First-principles data

At the revPBE+D3 level, ferruccite (NaBF4) [Cmcm] shows a unit-cell parameter a of 6.926 Å, a lattice constant b of 6.352 Å and a cell length c of 6.938 Å. Measurements on it find a = 6.842, b = 6.272, c = 6.795 Å (293 K, synchrotron powder XRD, on the paper's own axes).
At the revPBE+D3 level, L12 Al3Sc [Pm-3m] shows a unit-cell parameter a of 4.023 Å. Experiment gives it a = 4.104 Å (cubic).
At the optB88-vdW level, CdCeCsSe3 [Cmcm] shows a unit-cell parameter a of 4.401 Å, a lattice constant b of 15.804 Å and a cell length c of 11.425 Å. As measured, CdCeCsSe3 (Cmcm) has a = 4.388, b = 15.758, c = 11.424 Å (153 K, diffraction, on the paper's own axes).
According to revTPSS, tetragonal CsPb2Br5 [I4/mcm] has a unit-cell parameter a of 8.469 Å and a cell length c of 15.854 Å. Measurements on CsPb2Br5 (I4/mcm) find a = 8.493, c = 15.179 Å (layered tetragonal, single crystal, 300 K, single-crystal XRD).
At the PBE level, PbTl4Te3 [I4/mcm] shows a unit-cell parameter a of 8.993 Å and a cell length c of 13.476 Å. In the lab, it shows a = 8.841, c = 13.056 Å (tetragonal, X-ray diffraction).
According to BLYP, NbAu2 [P6/mmm] has a unit-cell parameter a of 4.787 Å and a cell length c of 2.809 Å. In experiments on it, a = 4.63, c = 2.73 Å (diffraction).
According to HSE06, GaYBa2Te5 [Cmc2_1] has a unit-cell parameter a of 4.463 Å, a lattice constant b of 20.365 Å and a cell length c of 14.291 Å. In the lab, GaYBa2Te5 (Cmc21) shows a = 4.441, b = 20.035, c = 14.053 Å (153 K, diffraction, on the paper's own axes).
According to PBE, Rh2FeSn [I4/mmm] has a unit-cell parameter a of 4.148 Å and a cell length c of 7.087 Å. In experiments on it, a = 4.15, c = 6.91 Å.
According to HSEsol, YbB6 [Pm-3m] has a unit-cell parameter a of 4.112 Å. Measurements on it find a = 4.144 Å (CaB6 type).
According to r2SCAN-L, FeTi [Pm-3m] has a unit-cell parameter a of 2.946 Å. Experimentally, FeTi (Pm-3m) has a = 2.976 Å (bcc).
According to PBE+D3, VCeO4 [I4_1/amd] has a unit-cell parameter a of 7.308 Å and a cell length c of 6.449 Å. As measured, VCeO4 (I41/amd) has a = 7.354, c = 6.488 Å (wakefieldite).
At the revPBE level, orthorhombic SiP [Cmc21] (remark: it relaxed far from the starting structure) shows a unit-cell parameter a of 3.552 Å, a lattice constant b of 20.695 Å and a cell length c of 20.208 Å. In the lab, SiP (Cmc21) shows a = 3.526, b = 20.563, c = 13.666 Å (single crystal, 293 K, single-crystal X-ray diffraction, on the paper's own axes).